| Formula | Space group | System | Functional | Result | expt. |
|---|---|---|---|---|---|
| Ti<sub>5</sub>Al<sub>2</sub>C<sub>3</sub> MAX phase | - | - | r²SCAN | net magnetization 0.0 μ_B/atom | - |
| AgZn<sub>2</sub>InTe<sub>4</sub> | I-42m | gap: HSE06, wavelength: 589, thickness: 500 | an independent-particle absorption spectrum (r²SCAN+rVV10, shifted to HSE06's gap) | calculated energy of the absorption threshold above the fundamental gap 0.06 eV; real part of the complex refractive index at 589 nm 3.30; birefringence Δn at 589 nm 0.034 | - |
| SrMg<sub>2</sub>Ga<sub>2</sub>N<sub>4</sub> | Cm | - | r²SCAN | net magnetization 0.0 μ_B/atom | - |
| PbFCl-type barium fluorobromide | - | - | r²SCAN | compression modulus 41 GPa | bulk modulus = 42 GPa (powder, high-pressure X-ray diffraction) |
| zinc-blende InAs | F-43m | - | r²SCAN+rVV10 | mass density 5.60 g cm⁻³; cohesive energy 3.21 eV atom⁻¹ | density = 5.67 g/cm³, cohesive energy = 130 kcal/mol |
| calcium copper titanate (CaCu<sub>3</sub>Ti<sub>4</sub>O<sub>12</sub>) | Im-3 | - | HSE06 | calculated minimum direct energy gap 3.37 eV; mass density 5.09 g cm⁻³; E<sub>hull</sub> (compound itself excluded from the hull) 10 meV atom⁻¹ | smallest direct gap = 2.2 eV (powder, optical absorption at room temperature) |
| MnCoGe | P6<sub>3</sub>mc | - | r²SCAN | mass density 8.03 g cm⁻³; E<sub>hull</sub> (compound itself excluded from the hull) 67 meV atom⁻¹; cohesive energy 4.11 eV atom⁻¹; N(E<sub>F</sub>) 0.34 per eV per atom | - |
| Cu<sub>7</sub>Mn<sub>11</sub>O<sub>24</sub> | P1 | - | r²SCAN+U | mass density 5.42 g cm⁻³; E<sub>hull</sub> (compound itself excluded from the hull) 24 meV atom⁻¹; N(E<sub>F</sub>) 0.06 per eV per atom | - |
| BaCuTe2O7 | Ama2 | - | r²SCAN+DMFT at 600 K, paramagnetic | DMFT instantaneous local magnetic moment 0.936 μ_B; long-time μ<sub>loc</sub> (DMFT) 0.85 μ_B | - |
| V<sub>5</sub>Ge<sub>3</sub> | I4/mcm | - | r²SCAN | formation energy -0.4 eV atom⁻¹ | formation enthalpy = -331.8 kJ/mol (tetragonal, 298 K) |
| InNbO3 | R3m | - | r²SCAN | mass density 6.19 g cm⁻³; E<sub>hull</sub> (compound itself excluded from the hull) 179 meV atom⁻¹; cohesive energy 5.63 eV atom⁻¹ | - |
| Na<sub>4</sub>RhO<sub>4</sub> | I4/m | - | HSE06 | calculated E<sub>gap</sub> 2.5 eV | - |
| Sc<sub>5</sub>Se<sub>2</sub> | C2/c | (201) surface | r²SCAN | surface energy σ 1.1 J m-2 | - |
| RbTl<sub>2</sub>GeS<sub>3</sub> | C2/m | - | r²SCAN+rVV10 | modulus of rigidity 13 GPa; Young's modulus 32 GPa | - |
| BiRu<sub>2</sub>O<sub>6</sub> | P-31m | - | PBEsol+DMFT at 600 K, paramagnetic | largest equal-time local moment along one axis in DMFT 2.17 μ_B; largest dynamically screened local magnetic moment along a single axis in the paramagnetic phase (DMFT) 1.70 μ_B; DMFT-calculated electronic gap of the paramagnet 0.0 eV | - |
| Sc2SiSe | I41/amd | - | r²SCAN+rVV10 | modulus of rigidity 55 GPa; Young's modulus 135 GPa | - |
| SrMg<sub>5</sub>P<sub>4</sub> | P-3m1 | - | r²SCAN+rVV10 | formation energy -1.0 eV atom⁻¹ | - |
| tristrontium aluminate (Sr<sub>3</sub>Al<sub>2</sub>O<sub>6</sub>) | I4/mmm | - | r²SCAN | mass density 4.83 g cm⁻³; E<sub>hull</sub> (compound itself excluded from the hull) 43 meV atom⁻¹; cohesive energy 5.86 eV atom⁻¹ | - |
| In<sub>3</sub>VO<sub>6</sub> | R-3 | - | HSE06 | calculated E<sub>gap</sub> 1.8 eV | - |
| anti-Ruddlesden-Popper Ba4Sb2O | I4/mmm | - | r²SCAN+rVV10 | net magnetization 0.0 μ_B/atom | - |
| Ag<sub>2</sub>InGaTe<sub>4</sub> | I-4 | - | derived from the RPA on the volume (on r²SCAN's orbitals) | density (RPA) 5.94 g cm⁻³ | - |
| Ba<sub>2</sub>Zn(PO<sub>4</sub>)<sub>2</sub> | C2/m | - | r²SCAN | modulus of rigidity 23 GPa; Young's modulus 62 GPa | - |
| V3Co20B6 | Fm-3m | - | r²SCAN | formation energy -0.2 eV atom⁻¹ | - |
| γ-magnesium orthosilicate | - | (100) surface | r²SCAN | surface energy σ 1.6 J m-2 | - |
| SiTeS | P2<sub>1</sub>/c | - | diffusion Monte Carlo on cohesion (with LDA's fixed nodes, against r²SCAN) | ΔE<sub>coh</sub> (DMC − DFT) 0.04 eV atom⁻¹ | - |
| Cu2InAlS4 | I-4 | (101) surface | r²SCAN | surface energy σ 0.5 J m-2 | - |
| SrNi<sub>2</sub>GeAs | I4mm | (103) surface, spin-unpolarized | PBEsol | surface energy σ 0.9 J m-2 | - |
| MgTiN<sub>2</sub> | R-3m | - | r²SCANh | formation energy -1.6 eV atom⁻¹ | - |
| zirconium diarsenide (ZrAs<sub>2</sub>) | Pnma | - | r²SCAN with spin-orbit coupling | k-space separation of the Weyl nodes closest to the Fermi level (r2SCAN) 0.00 Å⁻¹ | - |
| HfNi<sub>2</sub>Al<sub>5</sub> | I4/mmm | - | r²SCAN | compression modulus 135 GPa | - |
| Ca3(AsO4)2 | R-3m | - | r²SCAN+rVV10 | compression modulus 112 GPa | - |
| AlSiTe | R-3m | - | HSE06 | calculated E<sub>gap</sub> 1.7 eV | - |